Compound & Space group & System & Method & Result & measured \\
\hline
copper diphosphide & Pa$\bar{3}$ & - & DFT (r2SCAN) & total magnetic moment per atom 0.0 μB/atom & - \\
Tb$_2$(AsO$_4$)(PO$_4$) & Pc & - & DFT (r2SCAN) & cell volume per atom 12 Å³/atom & - \\
RuCuGa$_2$ & P4/mmm & - & DFT (r2SCAN) & calculated energy gap 0.0 eV & - \\
LiAu$_3$O$_2$ & Ibam & - & hybrid DFT (HSE06) & cell volume per atom 15 Å³/atom & - \\
SrMgSn$_2$O$_6$ & R3 & - & hybrid DFT (HSE06) & calculated min. direct gap 4.97 eV; density 5.00 g/cc & - \\
NaNbO$_2$(OH)$_2$ & Fdd2 & - & DFT-PBEsol & cell volume per atom 10 Å³/atom & - \\
enargite-type copper selenophosphate & - & - & DFT (r2SCAN) & enthalpy of formation -0.2 eV/atom & - \\
Ga2Si5N8 & Pm & - & DFT (r2SCAN) & density 4.16 g/cc; cohesive energy of the solid 5.39 eV/atom & - \\
ordered Na$_{0.5}$Li$_{0.5}$PbF$_3$ & R3 & - & hybrid DFT (HSE06) & calculated energy gap 5.8 eV & - \\
ordered In$_{0.75}$Ga$_{0.25}$N & P$\bar{4}$3m & - & DFT (r2SCAN) & cell volume per atom 14 Å³/atom & - \\
YMgCBr & P$\bar{3}$m1 & temperature: 300, bands: hse06, carriers: electrons, doping: 19 & strained cells' levels (r²SCAN, without spin-orbit coupling) & CBM deformation potential E$_{def}$ 2.3 eV & - \\
Zn$_3$GaRhO$_6$ & R3m & - & DFT (r2SCAN) & total magnetic moment per atom 0.0 μB/atom & - \\
SrIBrF & I4/mmm & - & DFT (r2SCAN) & density 3.97 g/cc; cohesive energy of the solid 3.78 eV/atom & - \\
silicon mononitride & Cmc2$_1$ & start: r²SCAN & GW (G0W0@r²SCAN) & calculated energy gap 3.2 eV & - \\
indium telluride chloride & Pnnm & - & HSE06+D3 & cell volume per atom 31 Å³/atom & - \\
SrSn$_2$As$_2$ & P6$_3$mc & - & r²SCAN+rVV10 & enthalpy of formation -0.6 eV/atom & - \\
CaTiO3 & R3c & - & DD-r²SCANH & energy by which the lowest direct gap exceeds the band gap with the DD-r2SCANH functional 0.10 eV & - \\
ZrV$_2$H$_6$ & I4/mmm & - & DFT (r2SCAN) & enthalpy of formation -0.4 eV/atom & - \\
Ag2ZnP2O7 & P42/mnm & - & DFT (r2SCAN) & calculated energy gap 2.6 eV & - \\
Y2Br2Cl & C2/m & - & derived from a calculation of effective masses (r²SCAN on HSE06+D3's structure, without spin-orbit coupling) & electron DOS effective mass m*$_{de}$ (limited, r2SCAN) 1.95 m0 & - \\
orthorhombic germanium monosulfide & - & - & DD-r²SCANH with spin-orbit coupling & energy by which the lowest direct gap exceeds the band gap with the DD-r2SCANH functional 0.00 eV & - \\
BaCdO$_2$ & Pnma & - & DFT (r2SCAN) & enthalpy of formation -2.1 eV/atom & - \\
YbNiH$_3$ & Pm$\bar{3}$m & - & DFT (r2SCAN) & r2SCAN plasma frequency 4.01 eV; electron-phonon resistivity at 77 K in the Ziman approximation 0.49 uOhm cm; r2SCAN relative temperature coefficient of the electron-phonon resistivity, d(ln ρ)/dT, at 300 K 0.67 % per K; τ$_{Drude}$ (300 K, r2SCAN) 56.6 fs; resistivity anisotropy ρ$_{max}$/ρ$_{min}$ (r2SCAN) 1; r2SCAN electron-phonon resistivity at 300 K in the lowest-resistivity direction 5.38 uOhm cm & - \\
NaAuSe & I4/mmm & - & r²SCAN+rVV10 & cell volume per atom 29 Å³/atom & - \\
K$_2$AlHTe$_2$ & Ibam & - & r²SCAN+rVV10 & enthalpy of formation -0.7 eV/atom & - \\
Zr$_6$CoAl$_2$ & P$\bar{6}$2m & - & DFT-PBEsol & total magnetic moment per atom 0.0 μB/atom & - \\
Ir4GaGe3 & Pm & - & linear response in PBEsol & electron-phonon interaction constant λ 0.57 & - \\
Cd2SnSiP4 & I-4 & - & r²SCAN+rVV10 with independent particles and r²SCAN+rVV10's gap, at long wavelengths & IPA birefringence Δn(0) in the static limit 0.004; zero-frequency IPA refractive index n(0) 3.23 & - \\
trigonal SnGaK$_7$Rb & P3m1, trigonal & - & DFT (r2SCAN) & enthalpy of formation -0.1 eV/atom & - \\
chalcopyrite AgAlSe2 & I-42d & - & DD-RSH-CAM with spin-orbit coupling & calculated energy by which the lowest direct gap exceeds the band gap with the DD-RSH-CAM functional 0.00 eV & - \\
La$_2$FeRhO$_6$ & R$\bar{3}$ & - & r²SCAN+U & effective mass of electrons 3.21 m0 & - \\
TiPd$_3$ & I4/mmm & - & DFT (r2SCAN) & enthalpy of formation -0.6 eV/atom & TiPd3 (P63/mmc): formation enthalpy -260 kJ/mol (powder, direct synthesis calorimetry) \\